DFT results

NaV3O7 (C2); r²SCAN+U; largest local moment: 1.45 Bohr magnetons; magnetisation μ0M: 0.17 T; energy by which FM order is favored over the best competing order: 4 meV per magnetic atom
Cu2HgSiSe2S2 (C2); HSE06; calculated lowest direct bandgap: 1.20 eV; calculated band gap in the presence of spin-orbit coupling: 1.19 eV
PbSnO2 (Pmmn); r²SCAN+rVV10; calculated energy band gap: 0.12 eV
LiSiBO4 (I-4); r²SCAN+rVV10; V/N: 9.3 Å³ per atom; vs observed: volume = 9.29 Å³/atom (diffraction)
Li3CuFe2O6 (C2/m); r2SCAN; K0: 131 GPa
Ruddlesden-Popper SrLa2Al2O7, (001) facet; r2SCAN; IP: 4.27 eV
Ca7Ge3N2 (Cmmm); r2SCAN; total magnetic moment per atom: 0.00 μB per atom
TaNb2Mo2 (I4/mmm); r2SCAN; V/N: 16.9 Å³ per atom
scandium vanadate (Cmcm), (010) facet; r2SCAN; surface energy γ: 0.79 J m⁻²
Gd2AgSi3 (Fddd); r²SCAN+rVV10 (remark: the magnetic order is undecided); largest local moment: 7.15 Bohr magnetons; magnetisation μ0M: 0.00 T; Fermi-level spin polarization magnitude: 0.00 %; energy by which FM order is favored over the best competing order: -6 meV per magnetic atom
NbRhSi (Pnma); r2SCAN; K0: 239 GPa
Ba2RuO5 (I4mm); HSE06; calculated lowest direct bandgap: 2.30 eV; calculated band gap in the presence of spin-orbit coupling: 1.99 eV